Computed values

| Compound | Symmetry | Case | lab value | Method | Remark | Result |
|---|---|---|---|---|---|---|
| ZrTi$_{2}$MoN$_{4}$ | R3m, rhombohedral | +1.12% shear, axes [0001] and [1$\bar{1}$00] | - | r2SCAN meta-GGA | - | density of states N(E) averaged over approximately E$_{F}$ ± 0.2 eV 0.446 states/eV per atom |
| NaInCu$_{2}$O$_{4}$ | Amm2, orthorhombic | - | - | MACE-MPA-0 (machine-learned potential) | - | E$_{f}$ -1.05 eV atom⁻¹ |
| TiTaCo$_{6}$ | P4/mmm, tetragonal | - | - | DFT (PBEsol) | - | density of states N(E) averaged over approximately E$_{F}$ ± 0.2 eV 1.061 states/eV per atom |
| LiVO$_{2}$ | R3m, rhombohedral | - | - | DFT (PBE) | doubtful | density of states N(E) averaged over approximately E$_{F}$ ± 0.2 eV 0.545 states/eV per atom; average band velocity magnitude at E$_{F}$ 2.679 10⁵ m/s |
| MgPbS2 | P4/mmm | - | - | DFT-LDA | - | lowest zone-centre optic mode frequency (negative when imaginary) 36.20 1/cm |
| GeSi4C5 | I-4m2 | +2.4% uniaxial strain along [110] | - | DFT (PBEsol) | - | average transverse strain -0.589 % |
| InBPAs | R3m, rhombohedral | - | - | DFT (PBEsol) | - | atomic volume 19.2 A^3/atom |
| Ga2CO | P-6m2 | - | - | MACE-MPA-0 (machine-learned potential) | without LO-TO splitting | maximum zone-center phonon frequency (no LO-TO splitting) 473 1/cm |
| Sb4Ga3AlN8 | P3m1 | - | - | DFT-LDA | doubtful: it includes the strain energy of another functional's geometry | E$_{f}$ -0.14 eV atom⁻¹ |
| YSc2N3 | P-3m1 | - | - | r2SCAN meta-GGA | - | lowest zone-centre optic mode frequency (negative when imaginary) 145.6 1/cm |
| W$_{3}$MoSe$_{4}$Te$_{4}$ | Cm, monoclinic | biaxially strained by +1.6% in the (100) plane | - | HSE06@PBE | - | calculated energy band gap 0.99 eV |
| Fe$_{2}$GaN | P2$_{1}$, monoclinic | biaxially strained by +3% in the (010) plane | - | DFT (PBEsol) | - | atomic volume 10.7 A^3/atom |
| MnSiN$_{2}$ | Pna2$_{1}$, orthorhombic | - | a = 5.266, b = 6.519, c = 5.073 Å (orthorhombic wurtzite-derived (beta-NaFeO2 type), 295 K, Pna21 setting, synchrotron powder XRD, on the paper's own axes), density = 4.22 g/cm³ (β-NaFeO2 type, directly measured, not X-ray) | r2SCAN meta-GGA | - | a-axis lattice constant 5.236 angstrom; b lattice parameter 6.451 angstrom; unit-cell parameter c 5.075 angstrom; ρ 4.302 g/cm^3; mean nearest-neighbour distance 1.828 angstrom; minimum first-shell distance around N 1.735 angstrom |
| ScBN2 | P3m1 | - | - | DFT (PBE) | - | relative permittivity ε$_{r}$ (electronic contribution, averaged over directions) 7.620; static refractive index n(0) averaged over directions 2.760; birefringence n$_{∥}$ − n$_{⊥}$ relative to the optic axis -0.170 |
| PAsO4 | Pnma | - | - | rev-vdW-DF2 | - | calculated energy band gap 4.59 eV |
| ZrHf2C2Si | P3m1 | -1.2% biaxial strain in the (0001) plane | - | PET-OMat-S (machine-learned potential) | - | E$_{strained}$ − E$_{unstrained}$ 4.866 meV atom⁻¹; avg. in-plane stress (+ = tension) -4.439 GPa |
| La3TiSc2O9 | Cmmm | - | - | DFT (PBEsol) | - | E$_{f}$ -3.41 eV atom⁻¹ |
| ZrSnS2Se2 | C2 | +1.5% uniaxial strain along [010] | - | DFT (PBE) | - | maximum first-shell bond length around selenium 2.567 angstrom; average transverse strain -0.856 % |
| Sr2HfTiO6 | P4/mmm | - | - | DFT (PBEsol) | - | E$_{f}$ -3.28 eV atom⁻¹ |
| Ag$_{6}$SnBi | Pmm2, orthorhombic | - | - | DFT (PBE) | - | E$_{f}$ 0.01 eV atom⁻¹ |
| KLaSn$_{2}$O$_{6}$ | I$\bar{4}$2m, tetragonal | - | - | DFT (PBEsol) | - | calculated energy band gap 1.79 eV |
| IrCo$_{5}$ | Amm2, orthorhombic | - | - | DFT (PBE) | - | spin polarization near E$_{F}$ -27.76 %; maximum local spin moment 1.766 μ_B |
| Re$_{2}$Se$_{3}$Te | P3m1, trigonal | - | - | rSCAN | - | magnetic moment per atom 0.09 μ_B/atom |
| Hf$_{3}$SiO$_{8}$ | Immm, orthorhombic | uniaxial strain ∥ [010]: +1.6%, transverse dimensions constant | - | DFT (PBEsol) | - | E$_{strained}$ − E$_{unstrained}$ 3.860 meV atom⁻¹; σ$_{uniaxial}$ (tensile > 0) 7.092 GPa |
| PbF$_{2}$ | Fm$\bar{3}$m, cubic | biaxially strained by -1.5% in the (111) plane | unstrained PbF2 (Fm-3m): volume = 17.46 Å³/atom (diffraction) | DFT-LDA | - | atomic volume 16.0 A^3/atom |
| Pb$_{2}$SnTiO$_{6}$ | P4mm, tetragonal | - | - | MACE-MPA-0 (machine-learned potential) | - | lowest zone-centre optic mode frequency (negative when imaginary) -92.99 1/cm |
| Cd$_{3}$B$_{2}$Ge$_{3}$C$_{2}$ | P$\bar{6}$m2, hexagonal | - | - | PET-OMat-S (machine-learned potential) | - | atomic volume 16.0 A^3/atom |
| Cd$_{4}$HgTe$_{5}$ | Imm2, orthorhombic | +1.5% strain applied along the [100] axis | - | Stillinger-Weber (force field) | - | E$_{strained}$ − E$_{unstrained}$ 1.198 meV atom⁻¹; σ$_{uniaxial}$ (tensile > 0) 0.753 GPa |
| GaAlAs$_{2}$ | P3m1, trigonal | - | - | PBE+D3(BJ) | without LO-TO splitting | maximum zone-center phonon frequency (no LO-TO splitting) 359 1/cm |
| Cu$_{6}$Zn | R$\bar{3}$m, rhombohedral | biaxially strained by +1.5% in the (0001) plane | - | DFT (PBE) | - | calculated energy band gap 0.00 eV |
| CrTi$_{4}$NbN$_{6}$ | P$\bar{3}$m1, trigonal | - | - | LAK | - | density of states N(E) averaged over approximately E$_{F}$ ± 0.4 eV 0.374 states/eV per atom; spin polarization near E$_{F}$ -1.67 %; maximum local spin moment 2.537 μ_B |
| Y$_{2}$GeSiO$_{7}$ | C2/m, monoclinic | - | - | HSE06@PBE | - | calculated lowest direct band-gap energy E$_{dir}$ 6.319 eV |